Compound; Space group; Case; Theory; Remark; Theoretical electronic band gap [eV]; measured
Sc3PdAg2; P4/mmm, #123; -; DFT (r2SCAN); -; 0.00; -
Cs2MoOCl5; I4mm; (100) surface, 3.6 Å film; DFT (LDA); -; 0.61; -
Mg2Sc3Pd4; -; (0001) film, about 9 Å thick (on the ordered crystal's own axes), with Y for the outermost Sc; hybrid DFT (HSE06); -; 0.00; -
Sc2Ta5VRu8; I4/mmm; -; hybrid DFT (HSE06); -; 0.00; -
Cd5S3Te2; Imm2; (100) surface, 6.5 Å film; hybrid DFT (HSE06); -; 2.51; CdS0.6Te0.4 (alloy): optical gap = 1.54 eV (film, direct allowed transition, Tauc plot)
Pb4SnS4Se; Cm; -; hybrid DFT (HSE06); -; 0.65; -
Mg2La8In; C2/m, #12; (001) facet, 22.8 Å film; DFT-PBEsol; -; 0.00; -
TaSn2S2Se4; C2/m, #12; two-dimensional structure, 2 layers; rev-vdW-DF2; -; 0.00; -
Ti2NiZn5; I4/mmm; -; hybrid DFT (HSE06); -; 0.00; -
Zr2GaSe3S; C2/m, #12; -; BLYP; -; 0.00; -
Ag2TlAlS4; I-4, #82; -; hybrid DFT (HSE06); -; 1.66; -
ordered GaP0.6As0.4; Imm2, #44; (100) facet, 7.8 Å film; hybrid DFT (HSE06); -; 1.84; bulk GaP0.6As0.4 (alloy, F-43m): band gap = 2.1 eV (300 K)
wurtzite ZnS; P63mc, #186; -; DFT-PBEsol; -; 2.15; band gap = 3.91 eV (2H, 2 K, gap at Gamma)
SnGeSi4; I-4m2; (100) surface, 8.0 Å film, hydrogen-capped; optPBE-vdW; -; 1.00; -
PtNi3Al6; P3m1, #156; (11-20) facet, 4.1 Å film; HISS; -; 0.00; -
Au3Ag6In2; C2/m, #12; -; DFT-PBEsol; -; 0.00; -
B3AlNAsP2; Pm; -; r2SCANh; -; 0.82; -
MgTe; -; (010)-oriented film, about 14 Å thick, with S for the outermost Te; HSE12; -; 2.96; -
SrMgSi; Pnma; (100) surface, 15.5 Å film; hybrid DFT (HSE06); -; 0.29; -
CoNi2Cu; R-3m, #166; (11-20) facet, 3.7 Å film; hybrid DFT (HSE06); -; 0.00; -
LaTaO4; P2/c, #13; -; hybrid DFT (HSE06); -; 5.53; -
WFe2Al; P4/mmm, #123; (110) facet, 12.1 Å film; hybrid DFT (HSE06); -; 0.00; -
Mn2FeCo; I4/mmm, #139; (100) facet, 6.9 Å film; DFT (r2SCAN); -; 0.00; -
HfVSe4; P21/m; sheet, 1 layer; r2SCAN+D3(BJ); -; 0.00; -
Ta4Pd; Fmmm; (010) surface, 9.0 Å film; r2SCAN+rVV10; -; 0.00; -
Sb6S4Te5; C2/m; sheet, 1 layer; rVV10; -; 0.63; -
WMo2Al8; C2/m, #12; (100) facet, 13.5 Å film; hybrid DFT (HSE06); -; 0.00; -
CrAlF6; R-3, #148; -; DFT (r2SCAN); -; 3.38; -
GeSi5; Pmn21; (010) surface, 11.6 Å film, hydrogen-capped; HSEsol; -; 1.50; -
ordered PbSe0.5Te0.5; Pmmn, #59; (100) facet, 17.7 Å film; DFT (r2SCAN); -; 0.89; bulk PbSe0.5Te0.5 (alloy, Fm-3m): band gap = 0.3 eV (300 K, optical gap)
TiAl3Ir4Co16; P-43m, #215; -; revTPSS; doubtful; 0.00; -
HfCoAl2; Cmcm, #63; (001) facet, 16.5 Å film; hybrid DFT (HSE06); -; 0.00; -